Relaxed structures from a DFT study of Co on Ge's site in Ge (Fd-3m)

They can include metastable forms and reference structures, such as a clean host or a free molecule. Learned potentials proposed many of the starting structures, and made any amorphous part.

A periodic cell (CoGe53, charge -3), relaxed in HSE06 with forces of up to 0.12 eV/Å left:
54
Lattice="8.5147 -8.5147 0 8.5147 0 8.5147 0 -8.5147 8.5147" pbc="T T T"
Ge 8.044 -6.628 2.046
Ge 1.917 -0.443 2.048
Ge 4.973 -3.543 2.076
Ge 9.291 -10.573 3.532
Ge 6.44 -7.745 3.543
Ge 3.57 -4.94 3.564
Ge 7.801 -9.23 4.956
Ge 4.973 -6.387 4.966
Ge 10.671 -6.358 4.964
Ge 2.12 -3.538 4.964
Ge 7.824 -3.544 4.961
Ge 4.973 -0.698 4.963
Ge 9.303 -13.498 6.427
Ge 12.084 -10.655 6.399
Ge 6.397 -10.637 6.414
Ge 9.233 -7.795 6.388
Ge 3.54 -7.733 6.418
Ge 6.375 -4.942 6.399
Ge 7.822 -12.091 7.804
Ge 4.946 -9.211 7.801
Ge 10.656 -9.222 7.814
Ge 7.808 -6.371 7.815
Ge 13.52 -6.383 7.8
Ge 10.643 -3.5 7.805
Ge 2.037 -6.5 7.941
Ge 4.973 -3.54 7.852
Ge 7.907 -0.58 7.932
Co 9.231 -16.317 9.128
Ge 12.042 -13.508 9.169
Ge 9.238 -10.661 9.25
Ge 14.939 -10.598 9.166
Ge 6.371 -7.791 9.248
Ge 12.093 -7.801 9.248
Ge 9.228 -4.933 9.249
Ge 6.488 -13.572 9.271
Ge 3.463 -10.537 9.273
Ge 10.66 -12.107 10.657
Ge 7.811 -9.218 10.654
Ge 13.539 -9.222 10.658
Ge 4.932 -6.366 10.66
Ge 10.652 -6.375 10.655
Ge 7.81 -3.48 10.654
Ge 12.031 -16.354 12.064
Ge 9.183 -13.531 12.052
Ge 14.925 -13.473 12.059
Ge 6.376 -10.657 12.073
Ge 12.062 -10.626 12.059
Ge 9.232 -7.797 12.102
Ge 13.492 -12.052 13.477
Ge 10.659 -9.226 13.525
Ge 7.807 -6.367 13.524
Ge 14.918 -16.375 14.926
Ge 12.074 -13.463 14.933
Ge 9.161 -10.614 14.937

A periodic cell (CoGe53, charge -3, net moment 2 μB), relaxed in HSE06:
54
Lattice="8.5147 -8.5147 0 8.5147 0 8.5147 0 -8.5147 8.5147" pbc="T T T"
Ge 7.944 -6.51 1.986
Ge 2.001 -0.568 1.981
Ge 4.973 -3.539 2.12
Ge 9.309 -10.583 3.522
Ge 6.444 -7.72 3.523
Ge 3.564 -4.951 3.588
Ge 7.818 -9.21 4.926
Ge 10.649 -6.381 4.931
Ge 4.978 -6.407 4.974
Ge 2.107 -3.535 4.972
Ge 7.838 -3.544 4.974
Ge 4.969 -0.673 4.975
Ge 9.288 -13.483 6.429
Ge 12.084 -10.652 6.401
Ge 6.413 -10.617 6.392
Ge 9.232 -7.797 6.389
Ge 3.547 -7.744 6.431
Ge 6.376 -4.946 6.402
Ge 7.802 -12.077 7.807
Ge 4.953 -9.229 7.808
Ge 10.656 -9.22 7.813
Ge 7.809 -6.374 7.813
Ge 13.513 -6.366 7.806
Ge 10.663 -3.518 7.805
Ge 2.101 -6.416 7.888
Ge 4.973 -3.541 7.859
Ge 7.868 -0.647 7.907
Co 9.243 -16.294 9.105
Ge 12.059 -13.486 9.211
Ge 9.23 -10.649 9.244
Ge 14.925 -10.619 9.202
Ge 6.379 -7.799 9.244
Ge 12.086 -7.794 9.243
Ge 9.235 -4.943 9.243
Ge 6.423 -13.504 9.297
Ge 3.522 -10.605 9.296
Ge 10.644 -12.086 10.667
Ge 7.811 -9.218 10.663
Ge 13.527 -9.208 10.661
Ge 4.942 -6.386 10.667
Ge 10.654 -6.376 10.662
Ge 7.82 -3.503 10.662
Ge 12.018 -16.387 12.04
Ge 9.158 -13.524 12.041
Ge 14.92 -13.48 12.068
Ge 6.384 -10.643 12.1
Ge 12.066 -10.624 12.068
Ge 9.233 -7.796 12.107
Ge 13.493 -12.052 13.485
Ge 10.656 -9.223 13.53
Ge 7.806 -6.374 13.531
Ge 12.058 -13.487 14.906
Ge 9.175 -10.624 14.949
Ge 14.921 -16.369 14.951

A periodic cell (CoGe53, charge -2, net moment 3 μB), relaxed in HSE06 with forces of up to 0.20 eV/Å left:
54
Lattice="8.5147 -8.5147 0 8.5147 0 8.5147 0 -8.5147 8.5147" pbc="T T T"
Ge 7.852 -6.425 2.065
Ge 4.966 -3.547 2.123
Ge 2.087 -0.664 2.065
Ge 9.272 -10.633 3.535
Ge 6.398 -7.755 3.535
Ge 3.549 -4.965 3.565
Ge 7.809 -9.22 4.923
Ge 10.644 -6.385 4.927
Ge 4.955 -6.405 4.975
Ge 2.111 -3.56 4.976
Ge 7.821 -3.536 4.975
Ge 4.977 -0.693 4.974
Ge 9.257 -13.504 6.415
Ge 12.071 -10.652 6.385
Ge 6.395 -10.632 6.369
Ge 3.524 -7.77 6.414
Ge 9.226 -7.803 6.372
Ge 6.376 -4.959 6.385
Ge 7.8 -12.072 7.783
Ge 4.954 -9.229 7.783
Ge 10.646 -9.224 7.796
Ge 7.803 -6.385 7.796
Ge 13.497 -6.378 7.784
Ge 4.965 -3.55 7.82
Ge 10.651 -3.536 7.785
Ge 2.028 -6.486 7.883
Ge 7.901 -0.614 7.874
Ge 6.394 -13.486 9.246
Ge 12.033 -13.509 9.164
Ge 9.224 -10.655 9.227
Ge 3.542 -10.636 9.245
Ge 14.93 -10.616 9.161
Ge 6.372 -7.806 9.227
Ge 12.078 -7.802 9.226
Ge 9.226 -4.954 9.225
Co 9.219 -16.325 9.29
Ge 10.65 -12.089 10.631
Ge 7.807 -9.222 10.64
Ge 13.517 -9.225 10.629
Ge 4.937 -6.379 10.631
Ge 10.642 -6.388 10.64
Ge 7.804 -3.516 10.629
Ge 14.908 -13.483 12.039
Ge 12.063 -10.634 12.039
Ge 12.054 -16.362 12.051
Ge 9.184 -13.488 12.052
Ge 6.384 -10.644 12.078
Ge 9.225 -7.804 12.087
Ge 13.484 -12.06 13.454
Ge 10.657 -9.234 13.493
Ge 7.795 -6.373 13.493
Ge 14.923 -16.351 14.925
Ge 12.059 -13.486 14.885
Ge 9.195 -10.622 14.927

A periodic cell (CoGe53, charge +1), relaxed in DD-RSH-CAM with forces of up to 0.10 eV/Å left:
54
Lattice="8.5147 -8.5147 0 8.5147 0 8.5147 0 -8.5147 8.5147" pbc="T T T"
Ge 7.705 -6.311 2.145
Ge 2.236 -0.793 2.146
Ge 4.973 -3.548 2.177
Ge 9.23 -10.653 3.529
Ge 6.366 -7.815 3.535
Ge 3.543 -4.98 3.555
Ge 7.831 -9.206 4.942
Ge 10.637 -6.403 4.942
Ge 4.943 -6.388 5.003
Ge 2.132 -3.585 5.004
Ge 7.815 -3.519 4.998
Ge 5.004 -0.716 4.999
Ge 6.415 -10.636 6.344
Ge 9.23 -13.537 6.433
Ge 12.062 -10.639 6.377
Ge 3.513 -7.805 6.428
Ge 9.233 -7.804 6.383
Ge 6.402 -4.971 6.375
Ge 7.828 -12.039 7.787
Ge 5.014 -9.216 7.777
Ge 10.648 -9.224 7.799
Ge 7.817 -6.386 7.797
Ge 13.449 -6.39 7.782
Ge 4.971 -3.554 7.787
Ge 10.641 -3.572 7.789
Ge 2.006 -6.536 7.939
Ge 7.915 -0.584 7.914
Ge 6.35 -13.442 9.143
Ge 3.603 -10.678 9.142
Ge 12.033 -13.526 9.156
Ge 9.233 -10.637 9.228
Ge 14.935 -10.608 9.159
Ge 6.406 -7.806 9.225
Ge 12.058 -7.803 9.225
Ge 9.231 -4.973 9.226
Co 9.212 -16.339 9.515
Ge 10.671 -12.067 10.607
Ge 7.823 -9.217 10.643
Ge 13.482 -9.239 10.611
Ge 4.988 -6.365 10.61
Ge 10.641 -6.392 10.643
Ge 7.802 -3.538 10.609
Ge 12.097 -16.304 12.041
Ge 9.246 -13.475 12.031
Ge 14.909 -13.466 12.04
Ge 12.076 -10.653 12.041
Ge 6.409 -10.632 12.065
Ge 9.233 -7.806 12.074
Ge 13.492 -12.062 13.467
Ge 10.671 -9.228 13.47
Ge 7.808 -6.372 13.469
Ge 14.944 -16.301 14.928
Ge 12.052 -13.487 14.858
Ge 9.25 -10.592 14.935

A periodic cell (CoGe53, charge +1, net moment 2 μB), relaxed in DD-RSH-CAM with forces of up to 0.12 eV/Å left:
54
Lattice="8.5147 -8.5147 0 8.5147 0 8.5147 0 -8.5147 8.5147" pbc="T T T"
Ge 7.734 -6.329 2.186
Ge 4.975 -3.547 2.158
Ge 2.198 -0.784 2.186
Ge 9.227 -10.661 3.542
Ge 6.372 -7.81 3.542
Ge 3.547 -4.975 3.549
Ge 7.812 -9.224 4.96
Ge 4.957 -6.398 4.992
Ge 10.654 -6.386 4.957
Ge 2.126 -3.568 4.994
Ge 7.819 -3.532 4.992
Ge 4.99 -0.703 4.991
Ge 9.257 -13.508 6.411
Ge 6.394 -10.646 6.365
Ge 12.073 -10.647 6.373
Ge 3.533 -7.777 6.41
Ge 9.234 -7.804 6.364
Ge 6.39 -4.965 6.373
Ge 7.821 -12.059 7.793
Ge 4.983 -9.218 7.789
Ge 10.649 -9.223 7.795
Ge 7.816 -6.388 7.794
Ge 13.478 -6.386 7.793
Ge 4.972 -3.552 7.817
Ge 10.653 -3.556 7.794
Ge 2.118 -6.411 7.881
Ge 7.801 -0.716 7.864
Ge 6.379 -13.467 9.188
Ge 12.07 -13.484 9.186
Ge 3.574 -10.654 9.187
Ge 14.896 -10.654 9.2
Ge 9.231 -10.639 9.21
Ge 6.4 -7.806 9.209
Ge 12.064 -7.802 9.208
Ge 9.235 -4.971 9.208
Co 9.224 -16.328 9.316
Ge 10.66 -12.055 10.625
Ge 7.821 -9.217 10.64
Ge 13.478 -9.227 10.631
Ge 4.986 -6.378 10.626
Ge 10.647 -6.389 10.641
Ge 7.811 -3.556 10.631
Ge 12.086 -16.312 12.044
Ge 9.243 -13.471 12.043
Ge 14.919 -13.49 12.054
Ge 6.407 -10.632 12.061
Ge 12.06 -10.635 12.054
Ge 9.233 -7.804 12.063
Ge 13.492 -12.06 13.461
Ge 10.657 -9.211 13.496
Ge 7.824 -6.384 13.496
Ge 14.93 -16.324 14.916
Ge 12.074 -13.477 14.874
Ge 9.232 -10.618 14.917

A periodic cell (CoGe53, net moment 1 μB), relaxed in DD-RSH-CAM:
54
Lattice="8.5147 -8.5147 0 8.5147 0 8.5147 0 -8.5147 8.5147" pbc="T T T"
Ge 7.759 -6.353 2.136
Ge 4.966 -3.542 2.133
Ge 2.156 -0.747 2.137
Ge 9.22 -10.644 3.531
Ge 6.377 -7.8 3.531
Ge 3.545 -4.963 3.555
Ge 7.808 -9.213 4.943
Ge 10.637 -6.387 4.944
Ge 4.962 -6.395 4.967
Ge 2.114 -3.549 4.97
Ge 7.813 -3.54 4.971
Ge 4.968 -0.696 4.969
Ge 9.258 -13.494 6.412
Ge 6.392 -10.631 6.37
Ge 12.063 -10.642 6.377
Ge 3.531 -7.759 6.41
Ge 9.223 -7.8 6.378
Ge 6.381 -4.96 6.377
Ge 7.82 -12.048 7.782
Ge 4.974 -9.203 7.78
Ge 10.642 -9.221 7.79
Ge 7.802 -6.381 7.789
Ge 13.467 -6.39 7.786
Ge 10.633 -3.557 7.786
Ge 4.961 -3.548 7.802
Ge 2.115 -6.397 7.867
Ge 7.788 -0.715 7.854
Ge 6.375 -13.465 9.185
Ge 12.061 -13.475 9.192
Ge 14.885 -10.652 9.203
Ge 3.558 -10.646 9.184
Ge 9.223 -10.631 9.226
Ge 6.391 -7.8 9.225
Ge 12.053 -7.801 9.224
Ge 9.221 -4.97 9.224
Co 9.214 -16.324 9.265
Ge 10.657 -12.05 10.623
Ge 7.812 -9.211 10.645
Ge 13.473 -9.229 10.626
Ge 4.971 -6.367 10.622
Ge 10.637 -6.387 10.645
Ge 7.793 -3.551 10.627
Ge 12.064 -16.31 12.037
Ge 9.232 -13.476 12.035
Ge 14.907 -13.487 12.065
Ge 6.39 -10.634 12.068
Ge 12.053 -10.629 12.066
Ge 9.224 -7.798 12.087
Ge 13.482 -12.056 13.466
Ge 10.65 -9.209 13.502
Ge 7.811 -6.376 13.503
Ge 14.915 -16.33 14.918
Ge 12.056 -13.483 14.881
Ge 9.213 -10.62 14.92

A periodic cell (CoGe53, net moment 3 μB), relaxed in DD-RSH-CAM:
54
Lattice="8.5147 -8.5147 0 8.5147 0 8.5147 0 -8.5147 8.5147" pbc="T T T"
Ge 4.964 -3.545 2.122
Ge 7.783 -6.358 2.182
Ge 2.149 -0.723 2.182
Ge 9.234 -10.651 3.539
Ge 6.37 -7.786 3.538
Ge 3.542 -4.965 3.532
Ge 7.801 -9.221 4.953
Ge 4.946 -6.392 4.978
Ge 10.646 -6.378 4.954
Ge 2.115 -3.563 4.978
Ge 7.809 -3.524 4.979
Ge 4.983 -0.701 4.978
Ge 9.262 -13.498 6.395
Ge 12.07 -10.653 6.367
Ge 6.386 -10.636 6.373
Ge 3.525 -7.758 6.394
Ge 9.223 -7.8 6.365
Ge 6.371 -4.952 6.367
Ge 7.819 -12.06 7.789
Ge 4.963 -9.204 7.788
Ge 10.646 -9.223 7.791
Ge 7.8 -6.377 7.791
Ge 13.483 -6.394 7.789
Ge 4.963 -3.545 7.829
Ge 10.629 -3.54 7.79
Ge 2.078 -6.433 7.866
Ge 7.846 -0.658 7.859
Ge 6.4 -13.491 9.19
Ge 12.046 -13.491 9.167
Ge 3.533 -10.623 9.19
Ge 9.227 -10.639 9.214
Ge 14.911 -10.627 9.165
Ge 6.383 -7.795 9.214
Ge 12.061 -7.804 9.214
Ge 9.219 -4.962 9.214
Co 9.217 -16.321 9.289
Ge 10.652 -12.067 10.629
Ge 7.813 -9.21 10.639
Ge 13.491 -9.228 10.628
Ge 4.955 -6.372 10.629
Ge 10.634 -6.389 10.64
Ge 7.794 -3.533 10.628
Ge 14.903 -13.479 12.047
Ge 6.388 -10.637 12.042
Ge 12.059 -10.634 12.047
Ge 12.077 -16.33 12.056
Ge 9.212 -13.461 12.056
Ge 9.223 -7.799 12.075
Ge 13.481 -12.056 13.47
Ge 10.647 -9.224 13.501
Ge 7.798 -6.377 13.501
Ge 14.915 -16.356 14.905
Ge 12.062 -13.476 14.886
Ge 9.184 -10.621 14.906

A periodic cell (CoGe53, charge -2, net moment 1 μB), relaxed in DD-RSH-CAM:
54
Lattice="8.5147 -8.5147 0 8.5147 0 8.5147 0 -8.5147 8.5147" pbc="T T T"
Ge 7.943 -6.51 2.092
Ge 4.973 -3.541 2.103
Ge 2.006 -0.566 2.091
Ge 9.262 -10.601 3.539
Ge 6.424 -7.767 3.541
Ge 3.564 -4.951 3.563
Ge 7.805 -9.223 4.968
Ge 4.982 -6.395 4.961
Ge 10.662 -6.367 4.975
Ge 2.118 -3.533 4.96
Ge 7.826 -3.546 4.964
Ge 4.968 -0.689 4.963
Ge 9.292 -13.479 6.409
Ge 12.085 -10.656 6.395
Ge 6.396 -10.635 6.413
Ge 9.232 -7.797 6.399
Ge 3.554 -7.739 6.406
Ge 6.373 -4.944 6.395
Ge 7.826 -12.074 7.806
Ge 4.957 -9.204 7.805
Ge 10.659 -9.225 7.808
Ge 7.804 -6.37 7.808
Ge 13.509 -6.391 7.805
Ge 10.637 -3.517 7.807
Ge 2.12 -6.403 7.858
Ge 4.974 -3.54 7.854
Ge 7.851 -0.654 7.884
Co 9.249 -16.292 9.121
Ge 12.062 -13.484 9.201
Ge 9.238 -10.645 9.245
Ge 14.922 -10.62 9.194
Ge 6.385 -7.791 9.244
Ge 12.077 -7.802 9.244
Ge 9.227 -4.951 9.244
Ge 6.45 -13.531 9.253
Ge 3.499 -10.577 9.253
Ge 13.515 -9.222 10.65
Ge 7.807 -3.513 10.65
Ge 10.659 -12.078 10.655
Ge 7.816 -9.213 10.655
Ge 4.952 -6.372 10.656
Ge 10.647 -6.382 10.657
Ge 12.04 -16.34 12.062
Ge 9.204 -13.506 12.059
Ge 14.92 -13.48 12.073
Ge 6.385 -10.645 12.074
Ge 12.064 -10.624 12.073
Ge 9.231 -7.798 12.105
Ge 13.49 -12.054 13.486
Ge 10.653 -9.221 13.527
Ge 7.808 -6.376 13.527
Ge 14.914 -16.375 14.926
Ge 12.073 -13.47 14.932
Ge 9.167 -10.625 14.93

A periodic cell (CoGe53, charge -3, net moment 2 μB), relaxed in DD-RSH-CAM with forces of up to 0.13 eV/Å left:
54
Lattice="8.5147 -8.5147 0 8.5147 0 8.5147 0 -8.5147 8.5147" pbc="T T T"
Ge 7.837 -6.404 2.071
Ge 4.969 -3.545 2.112
Ge 2.107 -0.681 2.069
Ge 9.276 -10.625 3.532
Ge 6.407 -7.751 3.532
Ge 3.551 -4.963 3.561
Ge 7.817 -9.212 4.92
Ge 10.636 -6.395 4.92
Ge 4.969 -6.404 4.959
Ge 2.112 -3.545 4.959
Ge 7.822 -3.547 4.958
Ge 4.97 -0.691 4.956
Ge 9.269 -13.479 6.399
Ge 12.074 -10.651 6.395
Ge 6.401 -10.627 6.374
Ge 3.547 -7.759 6.401
Ge 9.225 -7.805 6.391
Ge 6.377 -4.958 6.396
Ge 7.807 -12.068 7.788
Ge 4.958 -9.224 7.789
Ge 10.647 -9.228 7.79
Ge 2.113 -6.4 7.817
Ge 7.801 -6.384 7.79
Ge 13.489 -6.387 7.79
Ge 4.969 -3.546 7.819
Ge 10.64 -3.543 7.79
Ge 7.837 -0.678 7.83
Co 9.237 -16.306 9.206
Ge 12.056 -13.489 9.192
Ge 9.229 -10.653 9.239
Ge 3.546 -10.645 9.25
Ge 14.914 -10.629 9.189
Ge 6.375 -7.803 9.239
Ge 12.069 -7.809 9.239
Ge 9.217 -4.961 9.24
Ge 6.387 -13.481 9.25
Ge 10.648 -12.088 10.635
Ge 7.809 -9.221 10.634
Ge 13.509 -9.225 10.637
Ge 4.939 -6.384 10.635
Ge 10.637 -6.391 10.643
Ge 7.801 -3.522 10.638
Ge 12.048 -16.371 12.057
Ge 9.176 -13.493 12.059
Ge 14.903 -13.487 12.064
Ge 6.385 -10.645 12.079
Ge 12.058 -10.637 12.064
Ge 9.22 -7.808 12.098
Ge 13.48 -12.062 13.471
Ge 10.647 -9.231 13.505
Ge 7.796 -6.38 13.505
Ge 14.902 -16.367 14.923
Ge 12.048 -13.497 14.895
Ge 9.177 -10.643 14.923

A periodic cell (CoGe53, charge -1), relaxed in DD-RSH-CAM with forces of up to 0.17 eV/Å left:
54
Lattice="8.5147 -8.5147 0 8.5147 0 8.5147 0 -8.5147 8.5147" pbc="T T T"
Ge 7.928 -6.516 2.111
Ge 4.968 -3.546 2.08
Ge 2.007 -0.571 2.105
Ge 9.231 -10.621 3.521
Ge 6.398 -7.8 3.528
Ge 3.553 -4.958 3.518
Ge 4.97 -6.386 4.932
Ge 2.122 -3.548 4.933
Ge 7.811 -3.545 4.938
Ge 4.964 -0.708 4.935
Ge 7.792 -9.238 4.956
Ge 10.662 -6.368 4.968
Ge 9.293 -13.487 6.402
Ge 6.389 -10.646 6.406
Ge 12.063 -10.649 6.365
Ge 9.224 -7.805 6.37
Ge 3.555 -7.738 6.394
Ge 6.384 -4.963 6.365
Ge 7.835 -12.075 7.793
Ge 4.962 -9.197 7.79
Ge 10.645 -9.227 7.788
Ge 7.806 -6.383 7.789
Ge 13.492 -6.414 7.792
Ge 4.963 -3.552 7.789
Ge 10.614 -3.53 7.797
Ge 2.134 -6.401 7.889
Ge 7.804 -0.689 7.91
Co 9.226 -16.31 9.146
Ge 6.456 -13.552 9.203
Ge 12.085 -13.461 9.195
Ge 14.873 -10.67 9.191
Ge 3.481 -10.569 9.204
Ge 9.236 -10.645 9.235
Ge 6.386 -7.792 9.235
Ge 12.064 -7.818 9.234
Ge 9.213 -4.963 9.236
Ge 10.667 -12.068 10.64
Ge 7.819 -9.21 10.642
Ge 13.488 -9.249 10.639
Ge 4.964 -6.362 10.641
Ge 10.629 -6.402 10.642
Ge 7.782 -3.538 10.639
Ge 12.049 -16.319 12.046
Ge 9.226 -13.501 12.044
Ge 6.381 -10.65 12.036
Ge 14.914 -13.49 12.088
Ge 12.053 -10.633 12.088
Ge 9.224 -7.805 12.106
Ge 13.483 -12.062 13.488
Ge 10.643 -9.222 13.534
Ge 7.806 -6.388 13.534
Ge 14.899 -16.387 14.913
Ge 12.065 -13.473 14.929
Ge 9.157 -10.632 14.922

A periodic cell (CoGe53, charge -1, net moment 2 μB), relaxed in DD-RSH-CAM:
54
Lattice="8.5147 -8.5147 0 8.5147 0 8.5147 0 -8.5147 8.5147" pbc="T T T"
Ge 4.967 -3.547 2.102
Ge 7.814 -6.39 2.162
Ge 2.126 -0.696 2.161
Ge 9.244 -10.646 3.543
Ge 6.38 -7.785 3.545
Ge 3.549 -4.964 3.538
Ge 7.807 -9.222 4.946
Ge 4.955 -6.398 4.962
Ge 10.647 -6.383 4.954
Ge 2.116 -3.56 4.963
Ge 7.817 -3.537 4.964
Ge 4.977 -0.698 4.963
Ge 9.268 -13.497 6.395
Ge 12.073 -10.656 6.373
Ge 6.395 -10.634 6.387
Ge 3.534 -7.76 6.393
Ge 9.225 -7.804 6.381
Ge 6.374 -4.956 6.373
Ge 7.822 -12.07 7.787
Ge 4.96 -9.206 7.787
Ge 10.649 -9.23 7.791
Ge 2.087 -6.432 7.839
Ge 7.8 -6.379 7.791
Ge 13.492 -6.403 7.788
Ge 4.964 -3.55 7.817
Ge 10.627 -3.535 7.79
Ge 7.844 -0.666 7.836
Ge 6.41 -13.504 9.213
Ge 12.048 -13.497 9.168
Ge 3.527 -10.617 9.214
Ge 9.232 -10.648 9.229
Ge 14.914 -10.629 9.164
Ge 6.382 -7.797 9.229
Ge 12.067 -7.812 9.228
Ge 9.218 -4.96 9.228
Co 9.221 -16.322 9.262
Ge 10.659 -12.081 10.629
Ge 7.815 -9.215 10.638
Ge 13.504 -9.236 10.626
Ge 4.95 -6.371 10.629
Ge 10.634 -6.395 10.638
Ge 7.794 -3.524 10.626
Ge 12.072 -16.333 12.063
Ge 9.212 -13.475 12.062
Ge 14.904 -13.478 12.051
Ge 6.385 -10.645 12.054
Ge 12.066 -10.641 12.052
Ge 9.224 -7.805 12.092
Ge 13.484 -12.061 13.477
Ge 10.655 -9.234 13.497
Ge 7.795 -6.374 13.497
Ge 14.914 -16.363 14.905
Ge 12.059 -13.484 14.906
Ge 9.182 -10.627 14.907

A periodic cell (CoGe53, charge -3), relaxed in DD-RSH-CAM:
54
Lattice="8.5147 -8.5147 0 8.5147 0 8.5147 0 -8.5147 8.5147" pbc="T T T"
Ge 7.92 -6.536 1.995
Ge 2.033 -0.532 1.999
Ge 4.971 -3.54 2.115
Ge 9.303 -10.552 3.511
Ge 6.421 -7.713 3.539
Ge 3.554 -4.942 3.585
Ge 7.808 -9.2 4.929
Ge 10.663 -6.391 4.937
Ge 4.954 -6.4 4.988
Ge 7.845 -3.575 4.956
Ge 2.1 -3.51 4.959
Ge 4.995 -0.687 4.987
Ge 9.297 -13.46 6.425
Ge 6.402 -10.612 6.392
Ge 12.083 -10.648 6.404
Ge 9.232 -7.796 6.391
Ge 3.523 -7.741 6.441
Ge 6.376 -4.949 6.405
Ge 7.8 -12.069 7.803
Ge 4.944 -9.221 7.81
Ge 10.654 -9.218 7.819
Ge 7.809 -6.376 7.819
Ge 13.52 -6.373 7.809
Ge 10.665 -3.523 7.803
Ge 2.072 -6.418 7.896
Ge 4.972 -3.541 7.857
Ge 7.877 -0.659 7.891
Co 9.235 -16.31 9.086
Ge 12.057 -13.495 9.199
Ge 9.233 -10.655 9.247
Ge 14.924 -10.612 9.193
Ge 6.374 -7.797 9.249
Ge 12.09 -7.796 9.248
Ge 9.232 -4.937 9.246
Ge 6.431 -13.504 9.294
Ge 3.514 -10.602 9.295
Ge 10.647 -12.099 10.663
Ge 7.812 -9.218 10.659
Ge 13.527 -9.213 10.666
Ge 4.944 -6.376 10.671
Ge 10.651 -6.375 10.658
Ge 7.822 -3.487 10.659
Ge 9.171 -13.554 12.03
Ge 12.049 -16.389 12.061
Ge 14.931 -13.472 12.067
Ge 6.394 -10.655 12.095
Ge 12.057 -10.627 12.067
Ge 9.232 -7.796 12.106
Ge 13.493 -12.051 13.479
Ge 10.648 -9.229 13.533
Ge 7.817 -6.364 13.533
Ge 12.07 -13.489 14.908
Ge 9.168 -10.651 14.936
Ge 14.938 -16.367 14.952

A periodic cell (CoGe53, charge -3, net moment 2 μB), relaxed in DD-RSH-CAM:
54
Lattice="8.5147 -8.5147 0 8.5147 0 8.5147 0 -8.5147 8.5147" pbc="T T T"
Ge 7.843 -6.37 2.096
Ge 4.977 -3.539 2.126
Ge 2.12 -0.696 2.094
Ge 6.418 -7.74 3.545
Ge 9.282 -10.633 3.554
Ge 3.56 -4.958 3.572
Ge 7.825 -9.208 4.932
Ge 10.646 -6.381 4.933
Ge 4.974 -6.398 4.975
Ge 2.117 -3.554 4.981
Ge 7.832 -3.524 4.975
Ge 4.977 -0.682 4.967
Ge 9.27 -13.488 6.42
Ge 6.408 -10.621 6.384
Ge 12.082 -10.648 6.4
Ge 3.552 -7.754 6.417
Ge 9.234 -7.796 6.397
Ge 6.386 -4.946 6.401
Ge 7.815 -12.061 7.8
Ge 4.966 -9.218 7.801
Ge 10.658 -9.218 7.794
Ge 2.095 -6.425 7.846
Ge 7.811 -6.374 7.795
Ge 13.497 -6.376 7.803
Ge 4.974 -3.542 7.828
Ge 10.647 -3.533 7.803
Ge 7.851 -0.655 7.841
Ge 12.054 -13.488 9.195
Ge 9.24 -10.641 9.246
Ge 14.924 -10.62 9.195
Ge 6.385 -7.792 9.246
Co 9.229 -16.314 9.273
Ge 6.393 -13.468 9.26
Ge 3.558 -10.641 9.26
Ge 12.078 -7.802 9.251
Ge 9.224 -4.954 9.252
Ge 10.662 -12.074 10.64
Ge 7.819 -9.21 10.64
Ge 13.524 -9.212 10.644
Ge 4.944 -6.377 10.639
Ge 7.807 -3.516 10.646
Ge 10.646 -6.383 10.652
Ge 12.055 -16.361 12.066
Ge 9.193 -13.467 12.077
Ge 14.905 -13.479 12.07
Ge 6.393 -10.633 12.085
Ge 12.075 -10.626 12.07
Ge 9.228 -7.799 12.109
Ge 13.489 -12.054 13.476
Ge 10.662 -9.222 13.506
Ge 7.798 -6.372 13.507
Ge 14.908 -16.355 14.934
Ge 12.058 -13.484 14.908
Ge 9.193 -10.622 14.938

A periodic cell (CoGe53, charge -2, net moment 3 μB), relaxed in DD-RSH-CAM:
54
Lattice="8.5147 -8.5147 0 8.5147 0 8.5147 0 -8.5147 8.5147" pbc="T T T"
Ge 7.82 -6.39 2.091
Ge 4.966 -3.548 2.119
Ge 2.121 -0.698 2.091
Ge 9.27 -10.631 3.538
Ge 6.402 -7.757 3.536
Ge 3.551 -4.963 3.573
Ge 7.812 -9.217 4.93
Ge 10.641 -6.389 4.934
Ge 4.961 -6.416 4.971
Ge 2.099 -3.554 4.972
Ge 7.831 -3.543 4.972
Ge 4.971 -0.681 4.971
Ge 9.263 -13.499 6.407
Ge 12.076 -10.658 6.385
Ge 6.395 -10.632 6.375
Ge 3.528 -7.763 6.407
Ge 9.226 -7.803 6.383
Ge 6.37 -4.954 6.385
Ge 7.801 -12.078 7.786
Ge 4.948 -9.227 7.786
Ge 10.65 -9.229 7.795
Ge 2.07 -6.442 7.838
Ge 7.799 -6.38 7.795
Ge 13.502 -6.381 7.787
Ge 4.965 -3.549 7.837
Ge 10.649 -3.531 7.786
Ge 7.86 -0.656 7.829
Ge 12.036 -13.507 9.171
Ge 9.221 -10.652 9.225
Ge 14.928 -10.617 9.168
Ge 6.374 -7.808 9.224
Ge 12.075 -7.8 9.223
Ge 9.229 -4.956 9.224
Co 9.22 -16.324 9.276
Ge 6.387 -13.479 9.257
Ge 3.548 -10.644 9.257
Ge 10.644 -12.089 10.629
Ge 7.804 -9.224 10.643
Ge 13.515 -9.219 10.626
Ge 4.938 -6.386 10.629
Ge 10.646 -6.384 10.642
Ge 7.809 -3.517 10.627
Ge 14.909 -13.486 12.037
Ge 12.06 -10.632 12.037
Ge 12.051 -16.361 12.054
Ge 9.184 -13.49 12.056
Ge 6.383 -10.646 12.086
Ge 9.225 -7.804 12.083
Ge 13.485 -12.059 13.454
Ge 10.654 -9.231 13.492
Ge 7.797 -6.376 13.492
Ge 14.918 -16.358 14.919
Ge 12.06 -13.486 14.89
Ge 9.188 -10.627 14.919
